At the PBE level, a sheet of ReTe2 (on the lattice of WTe2) shows a WF of 3.7 eV. According to LDA, ordered Zn0.5Hg0.5Te (R3m, No. 160) has an average volume per atom of 31 Å³ per atom. At the PBE level, LaNi2Zn (P63/mmc) (+3% biaxial strain in the (10-10) plane, other dimensions held) shows a theoretical bandgap energy of 0.0 eV. At the PBE level, a sheet of In2GaAlSe6 shows an electron effective mass of 0.32 m_0. According to HSE06@PBE, wurtzite AlSb (+0.5% equibiaxial strain in (0001)) has a theoretical direct band gap of 1.419 eV. In experiments on AlSb (F-43m), the smallest direct gap is 2.22 eV (single crystal, 300 K, p-type, electroreflectance). According to PBE, ordered Mg0.2Zn0.8S0.6Se0.4 (R3m, No. 160) (uniaxial [1-100] strain of +2.4%) has an electron effective mass of 0.15 m_0. According to PBE, V13Fe8Al9 (R3m, No. 160) has a unit cell dimension a of 8.209 Å and a c of 20.07 Å. At the PET-OMat-S (machine-learned potential) level, TaNbCN (P3m1, No. 156) shows an elastic constant C44 of 40.74 GPa. According to WC, a sheet of WVS4 (in-plane strain: +3%, biaxial) has a density of states within about 0.2 eV of the Fermi energy of 0.468 states/eV per atom. According to PBE+D3, In2SbBi (P4mm, No. 99) (remark: doubtful) has a density of states within about 0.4 eV of the Fermi energy of 0.276 states/eV per atom. According to TPSS, MoZr2C2N (P3m1, No. 156) has a density of states within about 0.2 eV of the Fermi energy of 0.366 states/eV per atom. At the PBEsol level, PdNi (R-3m, No. 166) (-1% equibiaxial strain in (0001)) shows an average volume per atom of 13 Å³ per atom. According to mBJ, Al2SiO5 (C2/c) has a theoretical bandgap energy of 7.5 eV. Measurements on Al2SiO5 (Pnma) find a band gap of 9.1 eV (single crystal, XPS valence edge plus core-level electron energy loss onset). According to PBEsol, CdMnO3 (I4/mcm, No. 140) (remark: doubtful: the gap is so narrow that the bands may be inverted) has a mh* (harmonic average over directions) of 2.217 m_0. At the PBEsol level, CoNi4Si10 (R-3m, No. 166) (uniaxial [0001] strain of +2%) shows a theoretical bandgap energy of 0.0 eV. At the PBE+D3(BJ) level, V3ReS4Se4 (P-6m2, No. 187) shows a magnetic moment of 0.2 Bohr magnetons per atom. According to PBEsol, VNbO4 (Pc, No. 7) ((001) biaxial strain, ε∥ = +1.6%, ε⊥ = 0) has a density of states within about 0.4 eV of the Fermi energy of 0.390 states/eV per atom, an electron spin polarization in an energy window around EF of 72.37 %, a highest spin moment of any atom of 1.655 Bohr magnetons, a strain-induced change in total energy of 7.499 meV per atom and an avg. in-plane stress (+ = tension) of 7.174 GPa. According to PBEsol, zincblende AlP (F-43m, No. 216) has a static dielectric constant κ of 11. Experiment gives it a static permittivity of 9.8 (zincblende). According to rev-vdW-DF2, orthorhombic Sb2Se3 (Pnma, No. 62) (-1.5% equibiaxial strain in (100)) has a strain-induced change in total energy of 3.011 meV per atom and an avg. in-plane stress (+ = tension) of -1.152 GPa. At the LDA level, SiPb (P6_3mc, No. 186) (under 2 GPa pressure) shows a density of states within about 0.2 eV of the Fermi energy of 0.071 states/eV per atom. According to MACE-MPA-0 (machine-learned potential), Fe4HgPb (P-6m2, No. 187) has an average volume per atom of 16 Å³ per atom. According to PBEsol, BaPbHf2O6 (Pmm2, No. 25) (remark: doubtful) has a ΔHf of -3.1 eV per atom. According to vdW-DF-C09, orthorhombic CrB has an average volume per atom of 8 Å³ per atom. Experiment gives it a volume of 8.55 Å³/atom (diffraction). According to LDA, a sheet of Re3WS4Se4 (remark: doubtful) has a WF of 4.2 eV.